According to SevenNet-l3i5 (machine-learned potential), cubic TlYbF3 (Pm-3m) has a longitudinal speed of sound in a polycrystal of 3.415 km/s, a transverse speed of sound in a polycrystal of 1.903 km/s and an elastic Debye temperature of 242.0 K. According to HSE, trigonal Mg3Cu2Hg2P4 (P-3m1) has a calculated band gap of 0.00 eV. At the r²SCAN+rVV10 level, monoclinic K3GaH2F4 (C2/m) shows a volume of 15.4 Å³ per atom. At the r²SCAN level, Ta2GaC MAX phase (under 8 GPa) shows a density of states within about 0.2 eV of the Fermi level of 0.332 states/eV per atom. At the HSE level, Ru4Pt2NiAl7 (C2/m) shows a calculated band gap of 0.00 eV. At the EAM (force field) level, tetragonal Ag5Cu3 (P4/mmm) shows an elastic constant C44 of 53.96 GPa, a Poisson's ratio (Hill average) of 0.380, a longitudinal speed of sound in a polycrystal of 3.932 km/s, a transverse speed of sound in a polycrystal of 1.733 km/s and an elastic Debye temperature of 234.0 K. At the MACE-MPA-0 (machine-learned potential) level, monoclinic Ta2TiO6 (C2/m) (ordered C2/m structure with 33% unlike-atom pairs) shows a volume of 11.7 Å³ per atom. According to GGA-PBEsol, hexagonal Y3NiZn2Al3 (P-62m) has a calculated band gap of 0.00 eV. At the r²SCAN level, orthorhombic Na2NiO2 (Immm) (under biaxial strain of -1% in the (100) plane) shows a volume of 11.9 Å³ per atom. In the lab, unstrained Na2NiO2 (Cmc21) shows a volume of 11.84 Å³/atom (diffraction). According to LDA (VWN), cubic MnFe2Al (F-43m) (remark: not the ground state) has a calculated band gap of 0.00 eV. At the r²SCAN level, triclinic Rb2Hg3Pb2S8 (P-1) shows a hole mass (harmonic mean over directions) of 1.190 m_e. According to DFT-LDA, cubic TaMoNiAl (F-43m) (+0.75% [001] uniaxial strain) has a density of states within about 0.2 eV of the Fermi level of 0.526 states/eV per atom and a mean Fermi velocity of 2.326 10⁵ m/s. At the r²SCAN+D3(BJ) level, C48H20Cl4 (P-1) shows a calculated smallest direct gap of 2.296 eV. At the PET-OMAD-S (machine-learned potential) level, Mg3MoN3 (Cmcm) shows a formation energy of -0.68 eV per atom. At the SG4 level, trigonal Ge4SiC (P3m1) (under biaxial strain of -1% in the (0001) plane) shows a density of states within about 0.2 eV of the Fermi level of 0.211 states/eV per atom, an energy relative to the unstrained cell of 2.119 meV/atom and a mean in-plane stress, positive in tension of -1.648 GPa. According to OFR2, orthorhombic BaAg2MnS4 (I222) has a net magnetic moment of 0.39 μB per atom. According to LAK, CaSb (P63/mmc) (remark: doubtful: the k-mesh, or the interpolation on it, may be too coarse) has a volume of 33.9 Å³ per atom. According to optB88-vdW, hexagonal Mn6NiBi2 (P-62m) (under biaxial strain of -2% in the (10-10) plane) has a net magnetic moment of 0.04 μB per atom. At the r²SCAN level, CsOsF6 (R-3m) (+0.5% uniaxial strain along [1-100]) shows a largest spin moment on one atom of 2.286 μB, an energy relative to the unstrained cell of -0.046 meV/atom and a uniaxial stress, positive in tension of 0.137 GPa. At the r²SCAN level, trigonal PbGeSi (P-3m1) (under biaxial strain of -1.2% in the (0001) plane) shows a strain normal to the (0001) plane of 3.374 %. According to r²SCAN+SOC, cubic Sc3GeN (Pm-3m) (under 6 GPa) has a density of states within about 0.2 eV of the Fermi level of 0.527 states/eV per atom. According to PBEsol+DMFT, trigonal Ti2CoPt2Si4 (P-3m1) has a largest lasting moment of a d shell in the paramagnet of 0.175 μB, a largest instantaneous moment of a d shell of 1.599 μB and a mass enhancement of the quasiparticles of 1.136. At the r²SCAN+D3(BJ) level, C13H6F4O4Te (P212121) shows a volume of 11.4 Å³ per atom. According to r²SCAN, ScAgS2 (P3m1) has a hole mass (harmonic mean over directions) of 0.480 m_e, a shear modulus (Hill average) of 20.68 GPa, a Young's modulus (Hill average) of 56.75 GPa, an elastic constant C11 of 114.3 GPa and an elastic constant C12 of 47.36 GPa.